PBEsol gives rock-salt SnTe (#225) a V/N of 30.8 A^3/atom. In the lab, it shows a volume of 31.11 Å³/atom (diffraction).
r2SCAN+D3(BJ) predicts that VF5 (Cc) (at 1 GPa) (remark: doubtful: two programs disagree under rVV10) has a V/N of 13.0 A^3/atom. Measurements on VF5 (Pnma) at ambient pressure find a volume of 14.16 Å³/atom (diffraction).
SevenNet-0 (machine-learned potential) gives hexagonal RbBrF$_2$ (#194) ((0001) in-plane biaxial strain of -2%) a V/N of 27.3 A^3/atom.
PBEsol predicts that trigonal Ta$_2$CaBa$_3$O$_9$ (#164) has a V/N of 14.5 A^3/atom.
SevenNet-0 (machine-learned potential) predicts that tetragonal ordered TiPtNiIn$_{0.5}$Al$_{0.5}$ (#115) has a V/N of 15.0 A^3/atom.
PBEsol gives orthorhombic SnAu$_2$ (#36) a V/N of 20.2 A^3/atom.
PBEsol predicts that monoclinic CdZn$_5$MgS$_7$ (#8) has a V/N of 20.4 A^3/atom.
PBEsol predicts that trigonal In$_2$BaH$_2$ (#164) has a V/N of 20.1 A^3/atom.
PBEsol predicts that rhombohedral Zr$_3$C$_2$ (#166) has a V/N of 15.3 A^3/atom.
r2SCAN predicts that monoclinic CuRbSeTe$_2$ (#15) has a V/N of 30.3 A^3/atom.
PBEsol gives tetragonal Nb$_2$CuSb$_3$ (#115) a V/N of 19.3 A^3/atom.
MACE-MPA-0 (machine-learned potential) gives Au2ZnGa2 (P-3m1) a V/N of 18.6 A^3/atom.
r2SCAN+D3(BJ)-ATM predicts that rhombohedral BeRb$_3$KP$_2$ (#160) has a V/N of 34.5 A^3/atom.
PBEsol gives monoclinic Ba$_2$GeTe$_4$ (#11) a V/N of 36.5 A^3/atom.
MACE-MPA-0 (machine-learned potential) gives orthorhombic In$_5$N$_2$PSb$_2$ (#44) a V/N of 24.4 A^3/atom.
r2SCAN gives Cd2HgZnS4 (Amm2) a V/N of 24.0 A^3/atom.
HSE06 gives rhombohedral RbCsHCl (#160) a V/N of 35.4 A^3/atom.
HSE06 gives tetragonal ordered Hg$_{0.5}$Mg$_{0.5}$Se$_{0.75}$Te$_{0.25}$ (#115) a V/N of 29.2 A^3/atom.
PBEsol gives rhombohedral CsCO$_3$ (#167) a V/N of 23.0 A^3/atom.
MS-B86bl predicts that L12 GaFe$_3$ (#221) has a V/N of 12.0 A^3/atom. In experiments on it, the volume is 12.45 Å³/atom (diffraction).
LAK gives tetragonal Al$_4$NP$_2$Bi (#115) a V/N of 20.0 A^3/atom.
optB88-vdW gives tetragonal Al$_5$N$_2$As$_3$ (#119) a V/N of 17.2 A^3/atom.
r2SCAN gives tetragonal CoLaGe$_3$ (#107) a V/N of 18.6 A^3/atom. In experiments on CoLaGe3 (I4mm), the volume is 18.67 Å³/atom (diffraction).
rev-vdW-DF2 gives monoclinic AlIn$_2$Sb$_3$ (#8) a V/N of 26.4 A^3/atom.
r2SCAN predicts that cubic GaCuPdIr (#216) ((001) in-plane biaxial strain of -1%) has a V/N of 13.4 A^3/atom.
HSE06 predicts that orthorhombic In$_3$Ta$_2$HfTi$_6$ (#65) has a V/N of 18.6 A^3/atom.
HSE12 predicts that rhombohedral ordered In$_{0.4}$Ga$_{0.2}$Al$_{0.4}$Sb (#160) (at 2 GPa) has a V/N of 30.2 A^3/atom.
HSE06 predicts that monoclinic ordered AgIn$_{0.5}$Ga$_{0.5}$SeTe (#5) has a V/N of 29.6 A^3/atom.
HSEsol+SOC predicts that monoclinic BeMg$_2$Te$_3$ (#9) has a V/N of 28.9 A^3/atom.
r2SCAN gives tetragonal ZnMg$_2$N$_2$ (#139) ((100) in-plane biaxial strain of -3.6%) a V/N of 11.1 A^3/atom.
r2SCAN predicts that rhombohedral ordered Mg$_{0.2}$Zn$_{0.8}$S$_{0.4}$Se$_{0.6}$ (#160) has a V/N of 22.1 A^3/atom.
SG4 gives orthorhombic ordered Zr$_{0.5}$Ti$_{0.5}$Si (#38) a V/N of 16.0 A^3/atom.